Simulation summary

In2SnSTe2 (P3m1, No. 156) / r2SCAN meta-GGA (remark: doubtful) / D(E) averaged from about 0.2 eV below to about 0.2 eV above E_F 0.238 states/eV per atom
TbCu4Au (F-43m) / DFT (PBEsol) / D(E) averaged from about 0.2 eV below to about 0.2 eV above E_F 1.597 states/eV per atom / spin polarization P close to the Fermi level -69.38 % / maximum site-projected spin moment 5.825 μ_B; vs experiment: ordered moment 8.9 μB (for Tb, neutron powder diffraction)